Simulation summary

compound  space group  functional  result  measured
V2UNa2O6  C2/m, no. 12  HSE06 hybrid DFT  theoretical Eg (direct) 1.03 eV  -
GaAu7Ge2  Cmmm, no. 65  r2SCAN meta-GGA  bare Drude plasma energy 4.73 eV; minimum unscreened ħω_p over polarizations 4.25 eV; ħω of the lowest plasmon 10.47 eV; −ε′/ε″ (633 nm) 0.33; solar-weighted absorptance of an optically thick sample 36 %; luminous transmittance T_lum for a 10 nm thin film 20 %  -
BiNaGeS3  P2_1/m, no. 11  r2SCAN+rVV10  mdh* 1.6 m0; effective density of states for holes at T = 300 K 5.2e+19 cm⁻³; energy offset between the first and second valence bands 0.51 eV  -
Cu2F5  P-1  r2SCAN meta-GGA  formation energy per atom -1.7 eV/atom  -
Al6Zn2Pt  Immm, no. 71  r2SCAN meta-GGA  bare Drude plasma energy 6.11 eV; minimum unscreened ħω_p over polarizations 5.49 eV; ħω of the lowest plasmon 15.86 eV; solar-weighted absorptance of an optically thick sample 38 %; luminous transmittance T_lum for a 10 nm thin film 23 %; width of the photon-energy range with hyperbolic dispersion 0.00 eV  -
In2Na2S3  C2/m, no. 12  r2SCAN meta-GGA  number of electrons in occupied 5s states per In atom 1.0; centroid of the occupied In 5s PDOS (E_VBM = 0) -5.61 eV; number of electrons in occupied 5p states per In atom 1.7; number of electrons in occupied 3p states per S atom 4.9; centroid of the occupied S 3p PDOS (E_VBM = 0) -2.27 eV  -
BaAu2ZnAl  I-4m2  r2SCAN meta-GGA  width of the photon-energy range with hyperbolic dispersion 0.00 eV; average imaginary part of the interband relative permittivity (800–2500 nm) 28  -
Sr2YbPaO6  R-3m  r2SCAN meta-GGA  net magnetic moment μ 0.1 μ_B/atom  -
Au3La2Si  Fmmm, no. 69  r2SCAN meta-GGA  modulus of rigidity 28.4 GPa; Young's modulus E 77.0 GPa; Poisson ratio 0.35; theoretical density 10.4 g/cm3; inverse volume compressibility 82.8 GPa; universal anisotropy 0.37  -
Rh2Ni5Cr2  P-1, no. 2  r2SCAN meta-GGA  V/N 12 Å^3/atom  -
CMTC  I-4, no. 82  HSE06 hybrid DFT  theoretical Eg (direct) 3.73 eV; theoretical SOC-corrected band gap 3.60 eV; theoretical direct gap Eg,dir with spin-orbit coupling included 3.73 eV  band gap 3.27 eV
Ca2O2F5  Cmmm, no. 65  r2SCAN + SOC  spin magnetization 0.08 T  -
Sr4PdCu3  Pmm2  r2SCAN meta-GGA  imaginary part of the interband dielectric function at 0.5 eV 37; imaginary part of the interband dielectric function at 0.75 eV 24; imaginary part of the interband dielectric function at 1 eV 19; imaginary part of the interband dielectric function at 1.25 eV 17; imaginary part of the interband dielectric function at 1.5 eV 15; imaginary part of the interband dielectric function at 2 eV 11  -
Y2Cu3Ga4Al  P-4m2  r2SCAN meta-GGA  imaginary part of the interband dielectric function at 0.5 eV 55; imaginary part of the interband dielectric function at 0.75 eV 32; imaginary part of the interband dielectric function at 1 eV 21; imaginary part of the interband dielectric function at 1.25 eV 18; imaginary part of the interband dielectric function at 1.5 eV 18; imaginary part of the interband dielectric function at 2 eV 17  -
GaAgCa  Imm2, no. 44  r2SCAN meta-GGA  11 component of the elastic stiffness tensor in Voigt notation 116 GPa; 12 component of the elastic stiffness tensor in Voigt notation 21.7 GPa; 13 component of the elastic stiffness tensor in Voigt notation 52.8 GPa; 22 component of the elastic stiffness tensor in Voigt notation 107 GPa; 23 component of the elastic stiffness tensor in Voigt notation 33.1 GPa; 33 component of the elastic stiffness tensor in Voigt notation 92.8 GPa  -
MoSrSbO6  P-31c, no. 163  r2SCAN+U  number of electrons in occupied 4d states per Mo atom 3.4; centroid of the occupied Mo 4d PDOS (E_VBM = 0) -4.65 eV; number of electrons in occupied 5s states per Sb atom 0.7; centroid of the occupied Sb 5s PDOS (E_VBM = 0) -8.69 eV; number of electrons in occupied 5p states per Sb atom 1.0; centroid of the occupied Sb 5p PDOS (E_VBM = 0) -5.77 eV  -